First-principles data

crystal, symmetry, system, functional, remark, result, expt.
triclinic In2Ga3AlAs6, #1, -, HSE06+D3(BJ), -, calculated widest gap near the Fermi level 1.093 eV; calculated gap between filled and empty levels 1.093 eV, -
Mo4S3Se2Te3, Cm, "Sb substituting for Te (site 3 of 3), 1 in 6", PBE+D3(BJ), -, calculated widest gap near the Fermi level 0.327 eV; calculated gap between filled and empty levels 0.000 eV, -
CsRbClI, P4mm, "neutral Cl-on-I antisite, 32-atom cell", HSE06@PBE, -, calculated widest gap near the Fermi level 4.954 eV; calculated gap between filled and empty levels 4.954 eV, -
rhombohedral ScAl2InO6, #146, "Va(Al)× defect (site 2 of 2), supercell of 40 atoms", hybrid DFT (HSE06), -, calculated widest gap near the Fermi level 3.112 eV; calculated gap between filled and empty levels 1.103 eV; net spin moment of the cell 3 μB; largest spin moment on one atom 0.567 μB, -
tetragonal ordered Ba0.5Sr0.5TiO3, #99, -, DFT-PBEsol, -, calculated widest gap near the Fermi level 1.744 eV; calculated gap between filled and empty levels 1.744 eV, "Ba0.5Sr0.5TiO3 (alloy, Pm-3m): optical gap 3.96 eV (film)"
orthorhombic NbCoPb, #44, at a (110) biaxial strain of +3%, DFT-PBEsol, -, calculated widest gap near the Fermi level 0.779 eV; calculated gap between filled and empty levels 0.779 eV, -
GaN, -, -, DFT (LDA), -, calculated widest gap near the Fermi level 1.894 eV; calculated gap between filled and empty levels 1.894 eV, "band gap 3.4 eV (wurtzite, optical)"
monoclinic ordered Ge0.3Si0.7, #5, "Ge(Si)× defect (site 3 of 4), supercell of 30 atoms", HSE06@PBE, -, calculated widest gap near the Fermi level 1.095 eV; calculated gap between filled and empty levels 1.095 eV, "Ge0.3Si0.7 (alloy, amorphous): optical gap 1.5 eV (film, hydrogenated amorphous alloy)"
trigonal ScCu2GaO4, #164, -, r2SCAN0, -, calculated widest gap near the Fermi level 3.596 eV; calculated gap between filled and empty levels 3.596 eV, -
monoclinic ordered Al0.75In0.25P0.25As0.75, #6, "P(i)× defect, supercell of 32 atoms", DFT-PBE, -, calculated widest gap near the Fermi level 0.650 eV; calculated gap between filled and empty levels 0.000 eV, -
BaWO4, C2/c, "Cl substituting for O, 1 in 16", DFT (r2SCAN), -, calculated widest gap near the Fermi level 2.931 eV; calculated gap between filled and empty levels 1.324 eV, -
tetragonal ordered CsCl0.5Br0.5, #123, "Cl(Br)× defect, supercell of 32 atoms", DFT (LDA), -, calculated widest gap near the Fermi level 4.344 eV; calculated gap between filled and empty levels 4.344 eV, -
monoclinic MnSe, #12, "Sb(Se) defect, +2% biaxial strain in the (11-20) plane, 1/18 doping", BLYP, -, calculated widest gap near the Fermi level 0.255 eV; calculated gap between filled and empty levels 0.000 eV, "undoped MnSe (NaCl type, Fm-3m): band gap 2.5 eV"
In2GaAlO6, P-6m2, "Cd substituting for Al, 1 in 4", hybrid DFT (HSE06), -, calculated widest gap near the Fermi level 2.182 eV; calculated gap between filled and empty levels 0.404 eV; net spin moment of the cell 1 μB; largest spin moment on one atom 0.223 μB, -
Mg2Zn2SeTe3, Pm, under +2% of biaxial strain in the (001) plane ({0001} on the underlying hexagonal axes), DFT-PBEsol, -, calculated widest gap near the Fermi level 0.696 eV; calculated gap between filled and empty levels 0.696 eV, -
orthorhombic ordered W0.5Mo0.5Se2, #51, "S(Se) defect (next to 2 Mo and 1 W), 1/16 substitution", rev-vdW-DF2, -, calculated widest gap near the Fermi level 0.750 eV; calculated gap between filled and empty levels 0.750 eV, "W0.5Mo0.5Se2 (monolayer, P63/mmc): optical gap 1.65 eV (monolayer, 12 K, photoluminescence)"
KBBF (KBe2BO3F2), -, "Va(K)× defect, supercell of 36 atoms", revPBE, -, calculated widest gap near the Fermi level 6.681 eV; calculated gap between filled and empty levels 0.000 eV, undoped KBe2BO3F2 (R32): optical gap 8.45 eV (UV absorption edge)
β-MgCl2, #164, "Cl(i)× defect, (0001)-oriented, in-plane biaxial strain of +1%, supercell size 72 atoms", hybrid DFT (HSE06), -, calculated widest gap near the Fermi level 4.760 eV; calculated gap between filled and empty levels 1.295 eV; net spin moment of the cell 1 μB; largest spin moment on one atom 0.555 μB, undoped MgCl2 (R-3m): band gap 9.2 eV
AlSb, -, -, DFT-PBE, -, calculated widest gap near the Fermi level 1.289 eV; calculated gap between filled and empty levels 1.289 eV, "band gap 1.6 eV (zincblende, 0 K)"
InGa2AlS6, R3, "neutral Li interstitial, 30-atom cell", rev-vdW-DF2, -, calculated widest gap near the Fermi level 1.163 eV; calculated gap between filled and empty levels 0.000 eV, -
CdPtF6, R-3, "neutral Cd-on-Pt antisite, 32-atom cell", DFT (r2SCAN), doubtful, calculated widest gap near the Fermi level 2.434 eV, -
monoclinic ScInSi2O7, #5, "Pb(In) defect, 1/4 substitution", B3LYP, -, calculated widest gap near the Fermi level 2.802 eV; calculated gap between filled and empty levels 1.521 eV; net spin moment of the cell 1 μB; largest spin moment on one atom 0.172 μB, -
CdInAlS4, -, sheet, HSE06@PBE, -, calculated widest gap near the Fermi level 1.933 eV; calculated gap between filled and empty levels 1.933 eV, -
TiSiC2, P3m1, -, LAK, -, calculated widest gap near the Fermi level 1.660 eV; calculated gap between filled and empty levels 1.660 eV, -